Computed values

Within DFT-HSE06, rock-salt CsF (Fm-3m) is found to have a calculated bandgap of 7.16 eV. When it is measured, the band gap is 9.8 eV (rock salt, mostly low-temperature values).
trigonal MnZn$_4$S$_5$ (P3m1) (-1.6% (11$\bar{2}$0) biaxial strain) was studied in DFT-PBE, where its calculated bandgap equals 0.29 eV.
Within DFT-PBEsol, tetragonal FeNiN (P4/mmm) is found to have a calculated bandgap of 0.00 eV.
Within DFT (LDA), tetragonal ordered Sn$_{0.25}$Si$_{0.25}$Ge$_{0.5}$ (P$\bar{4}$m2) (-3% strain along [100], no Poisson relaxation) is found to have a calculated bandgap of 0.00 eV.
Within HSE06@PBE, triclinic WMoTeSe$_3$ (P1) (-1% uniaxial deformation along [001]) is found to have a calculated bandgap of 1.30 eV.
Within DFT-PBE, monoclinic ZrO2 (P21/c) (-1.5% biaxial strain in the (001) plane) is found to have a calculated bandgap of 3.77 eV. Experimentally, unstrained ZrO2 (monoclinic, P21/c) has a band gap of 5.83 eV (direct).
rhombohedral sodium metaphosphate (R3m) (using the AgPO$_3$ cell parameters) was studied in GW (G0W0 from PBE), where its calculated bandgap equals 5.74 eV.
gallium(III) phosphide was studied in GW (G0W0 from LDA), where its calculated bandgap equals 2.28 eV. As measured, it has a band gap of 2.34 eV (zinc blende, 10 K).
γ-lithium metaborate (-1.5% strain along [001], no Poisson relaxation) was studied in GLLB-SC, where its calculated bandgap equals 12.15 eV. Experimentally, unstrained LiBO2 (P21/c) has an optical gap of 7.56 eV (vacuum-UV transmission cutoff).
Within DFT-r2SCAN, hexagonal CoNiSSe (P$\bar{6}$m2) is found to have a calculated bandgap of 0.00 eV.
Within PBE+D3(BJ), hexagonal CaZn$_2$ (P6/mmm) (+1% (0001) biaxial strain) is found to have a calculated bandgap of 0.00 eV.
Within HSE06@PBE, a sheet of germanium monotelluride is found to have a calculated bandgap of 0.87 eV.